Calculated properties

Crystal; Symmetry; System; observed; Theory; Remark; Result
Sr4GeS5; I4/mmm; -; -; DFT (r2SCAN); without LO-TO splitting; highest Γ-point phonon frequency 303 cm-1
Cl1 Li1 O2; Cmcm, orthorhombic; pressure: 3 GPa; Cl1 Li1 O2 (P42/ncm) at ambient pressure: volume 14.35 Å³/atom (293 K, diffraction); rev-vdW-DF2; -; cell volume per atom 12.6 Å³/atom
H1 Te1 Tl1; P-1, triclinic; (100) plane strained biaxially by +1.6%, remaining dimensions unchanged; -; rVV10; -; "mean nearest-neighbour distance 2.225 Å; minimum first-shell distance around H 0.753 Å; distance from hydrogen to the furthest atom in its first coordination sphere 0.753 Å"
red zinc diphosphide; -; (001) plane strained biaxially by +3%, remaining dimensions unchanged; unstrained ZnP2 (P43212): band gap 2.1 eV (single crystal, indirect gap); HISS; -; calculated band-gap energy 2.46 eV
zinc-blende ZnS; -; [001] axis strained uniaxially by +1%; -; DFT (PBEsol); -; "total energy per atom referenced to zero strain 0.321 meV/atom; uniaxial tensile stress (negative in compression) 0.598 GPa"
Li2 O4 P1 Tl1; I-42m, tetragonal; -; -; GAM; -; conduction-band effective mass 0.71 m_0
Ag2 Mg1 Se4 Si1; Pmn2_1, orthorhombic; -; -; DD-r2SCANH; -; calculated Eg^dir 2.394 eV
Ag1 Au2 In2 Pd1; C2, monoclinic; -; -; DFT (PBEsol); -; "VRH Poisson's ratio 0.405; aggregate compressional wave velocity VP 3.472 km/s; polycrystalline shear wave velocity 1.391 km/s; Debye temperature derived from elastic moduli 179.9 K"
Ag1 K3 Na2 Te3; Amm2, orthorhombic; -; -; DFT (r2SCAN); -; cell volume per atom 32.0 Å³/atom
6H-carborundum; -; biaxially strained by +0.5% in the (10-10) plane; unstrained SiC (6H, P63mc): electronic permittivity 6.7 (300 K), refractive index 2.6 (visible range); DFT (r2SCAN); -; "lowest zone-centre optic mode frequency (negative when imaginary) 146.3 cm-1; ε∞ (isotropic average) 6.631; n∞ (orientational average) 2.575"
S2 Se4 W3; P3m1, trigonal; -; -; r2SCAN+rVV10; -; cell volume per atom 19.8 Å³/atom
Na2Te; P4/nmm; -; -; hybrid DFT (HSE06); -; calculated Eg^dir 2.408 eV